DFT results

When Hf3Mo3C2N4 in P-3m1 is calculated with r2SCAN, the atomic volume is 11.4 Å³ per atom.
When Pb2SnTiO6 in Pmm2 is calculated with PBE, the atomic volume is 14.9 Å³ per atom.
We ran PBE on Li2BiSbO6 in P4/m (P = 12 GPa) and found that its atomic volume is 11.5 Å³ per atom.
When CdBe3S2Se2 in P3m1 is calculated with PET-OMAD-S (machine-learned potential), the atomic volume is 18.0 Å³ per atom.
We ran r2SCAN on NbW5IrPt in Pmm2 and found that its atomic volume is 15.9 Å³ per atom.
When PbBi in C2/m (-0.5% uniaxial strain along [100]) is calculated with PET-OMAD-S (machine-learned potential) (remark: doubtful: it relaxed to a cell whose proportions differ from the given one's by over 8%), the atomic volume is 32.9 Å³ per atom.
We ran PBEsol on LiWO3 in R-3c and found that its atomic volume is 10.4 Å³ per atom.
When H4CaMgO4 in C2/m is calculated with SevenNet-l3i5+D3(BJ) (machine-learned potential), the atomic volume is 9.3 Å³ per atom.
We ran GFN1-xTB (tight binding) on ordered GaP0.375As0.625 in P2 (under uniaxial strain of -1.5% in the [100] direction) and found that its atomic volume is 23.2 Å³ per atom.
When TaMoC2 in P4/mmm (under uniaxial strain of +1% in the [110] direction) is calculated with PBE, the atomic volume is 10.9 Å³ per atom.
When ordered Zr0.75Ti0.25S2 in Pmm2 is calculated with PBEsol, the atomic volume is 23.0 Å³ per atom.
Experimentally, GaAs (F-43m) has a volume of 22.59 Å³/atom (diffraction). We ran r2SCAN on zinc-blende GaAs and found that its atomic volume is 22.9 Å³ per atom.